Simulation summary

compound & space group & case & method & remark & result & measured \\
\hline
WZrTa$_{2}$Ge$_{2}$ (tungsten zirconium tantalum germanide) & I4mm, no. 107 & - & hybrid DFT (HSE06) & - & density of states N(E) averaged over approximately E$_{F}$ ± 0.2 eV 0.429 states/eV per atom & - \\
ordered Sn$_{0.25}$Ge$_{0.125}$Si$_{0.625}$ & P3m1, no. 156 & - & DFT-LDA & - & density of states N(E) averaged over approximately E$_{F}$ ± 0.2 eV 0.106 states/eV per atom & - \\
intermetallic Ca$_{3}$Cd$_{2}$ & Immm, no. 71 & - & DFT (PBEsol) & - & density of states N(E) averaged over approximately E$_{F}$ ± 0.2 eV 0.834 states/eV per atom; modulus of rigidity (Hill average) 12.37 GPa; E$_{Hill}$ 32.55 GPa; unscreened plasma energy averaged over polarisation directions 4.371 eV; directionally averaged resistivity–mean free path product 14.77 10⁻¹⁶ Ω m²; ν$_{H}$ 0.316 & - \\
intermetallic MoIrNiZn & I$\bar{4}$m2, no. 119 & - & DFT-LDA & - & density of states N(E) averaged over approximately E$_{F}$ ± 0.2 eV 0.754 states/eV per atom; ⟨v$_{F}$⟩ 2.705 10⁵ m/s & - \\
intermetallic Cu$_{2}$Zn$_{3}$ & R$\bar{3}$m, no. 166 & - & DFT (r2SCAN) & - & density of states N(E) averaged over approximately E$_{F}$ ± 0.2 eV 0.199 states/eV per atom & - \\
intermetallic Ru$_{2}$Cu & P$\bar{6}$m2, no. 187 & - & rSCAN & - & density of states N(E) averaged over approximately E$_{F}$ ± 0.2 eV 0.671 states/eV per atom; spin polarization near E$_{F}$ 5.93 %; maximum local spin moment 0.970 Bohr magnetons & - \\
ordered GaP$_{0.5}$Sb$_{0.5}$ & R3m, no. 160 & - & DFT (PBEsol) & - & density of states N(E) averaged over approximately E$_{F}$ ± 0.2 eV 0.041 states/eV per atom & - \\
CoSe & P63/mmc & - & hybrid DFT (HSE06) & - & density of states N(E) averaged over approximately E$_{F}$ ± 0.2 eV 0.338 states/eV per atom; ⟨v$_{F}$⟩ 6.411 10⁵ m/s & - \\
intermetallic LaNiCuGa & R3m, no. 160 & - & hybrid DFT (HSE06) & - & density of states N(E) averaged over approximately E$_{F}$ ± 0.2 eV 0.561 states/eV per atom; ⟨v$_{F}$⟩ 4.880 10⁵ m/s & - \\
CaCo$_{2}$Si$_{2}$ (calcium cobalt silicide) & I4/mmm, no. 139 & uniaxially strained by +3% along [110], zero transverse strain & hybrid DFT (HSE06) & - & density of states N(E) averaged over approximately E$_{F}$ ± 0.2 eV 0.222 states/eV per atom; strain energy 11.19 meV/atom; σ$_{uniaxial}$ (tensile > 0) 7.880 GPa & - \\
Ti$_{6}$GaC (titanium gallium carbide) & R$\bar{3}$, no. 148 & - & DFT (PBEsol) & - & density of states N(E) averaged over approximately E$_{F}$ ± 0.2 eV 1.024 states/eV per atom; modulus of rigidity (Hill average) 56.81 GPa; E$_{Hill}$ 148.4 GPa; elastic constant C$_{11}$ 199.1 GPa; elastic constant C$_{12}$ 80.20 GPa; elastic constant C$_{13}$ 88.37 GPa & - \\
CaCoSn & P4/nmm & - & hybrid DFT (HSE06) & - & density of states N(E) averaged over approximately E$_{F}$ ± 0.2 eV 0.366 states/eV per atom; spin polarization near E$_{F}$ 5.84 %; modulus of rigidity (Hill average) 29.89 GPa; E$_{Hill}$ 74.95 GPa; elastic constant C$_{11}$ 120.0 GPa; elastic constant C$_{12}$ 11.70 GPa & - \\
MnSn2 & P4/mmm & - & r2SCAN+SOC & not the ground state & density of states N(E) averaged over approximately E$_{F}$ ± 0.2 eV 0.497 states/eV per atom; maximum local spin moment 3.864 Bohr magnetons; maximum absolute local orbital moment 0.026 Bohr magnetons & MnSn2 (I4/mcm): ordered moment 2.33 μB (for Mn, neutron diffraction) \\
ZrMoSe3Te & P3m1 & +1% biaxial strain in the (0001) plane & HSE03 & - & density of states N(E) averaged over approximately E$_{F}$ ± 0.2 eV 0.240 states/eV per atom & - \\
Ta$_{2}$Ti$_{4}$CN$_{2}$ & C2, no. 5 & - & AM05 & - & density of states N(E) averaged over approximately E$_{F}$ ± 0.2 eV 0.702 states/eV per atom & - \\
ordered MoSb$_{0.5}$P$_{0.5}$ & Pmn2$_{1}$, no. 31 & - & DFT-LDA & - & density of states N(E) averaged over approximately E$_{F}$ ± 0.2 eV 0.576 states/eV per atom & - \\
Cd$_{4}$S$_{2}$SeTe & C2/m, no. 12 & - & DFT (PBEsol) & - & density of states N(E) averaged over approximately E$_{F}$ ± 0.2 eV 0.176 states/eV per atom & - \\
A15 Mo$_{3}$Ir & - & at 5 gigapascals & hybrid DFT (HSE06) & - & density of states N(E) averaged over approximately E$_{F}$ ± 0.2 eV 0.802 states/eV per atom & - \\
Nb & Fddd & at 3 GPa & DFT (PBEsol) & - & density of states N(E) averaged over approximately E$_{F}$ ± 0.2 eV 1.083 states/eV per atom; ⟨v$_{F}$⟩ 5.749 10⁵ m/s & - \\
NiSi & P63/mmc & - & DFT (PBEsol) & - & density of states N(E) averaged over approximately E$_{F}$ ± 0.2 eV 0.420 states/eV per atom; ⟨v$_{F}$⟩ 7.366 10⁵ m/s & - \\
NiZnTe (nickel zinc telluride) & P4/nmm, no. 129 & - & DFT (r2SCAN) & - & density of states N(E) averaged over approximately E$_{F}$ ± 0.2 eV 0.201 states/eV per atom; unscreened plasma energy averaged over polarisation directions 1.891 eV; intraband plasma frequency ω$_{p}$ (E ∥ ab) 1.869 eV; c-axis Drude plasma frequency 1.933 eV; directionally averaged resistivity–mean free path product 52.63 10⁻¹⁶ Ω m²; product of resistivity and electron mean free path in the ab plane 54.48 10⁻¹⁶ Ω m² & - \\
CrB-type scandium monosilicide & - & uniaxially strained by -3% along [010], zero transverse strain & DFT-LDA & - & density of states N(E) averaged over approximately E$_{F}$ ± 0.2 eV 0.503 states/eV per atom; ⟨v$_{F}$⟩ 4.372 10⁵ m/s; strain energy 14.05 meV/atom; σ$_{uniaxial}$ (tensile > 0) -9.080 GPa & - \\
Mn$_{2}$AlGe (manganese aluminum germanide) & I4mm, no. 107 & - & AM05 & - & density of states N(E) averaged over approximately E$_{F}$ ± 0.2 eV 0.648 states/eV per atom; ⟨v$_{F}$⟩ 1.958 10⁵ m/s & - \\
Hf$_{3}$Al$_{2}$B$_{4}$ (hafnium aluminum boride) & R32, no. 155 & +0.8% strain applied along the [1$\bar{1}$00] axis & HISS & - & density of states N(E) averaged over approximately E$_{F}$ ± 0.2 eV 0.106 states/eV per atom; strain energy 0.789 meV/atom; σ$_{uniaxial}$ (tensile > 0) 2.655 GPa & - \\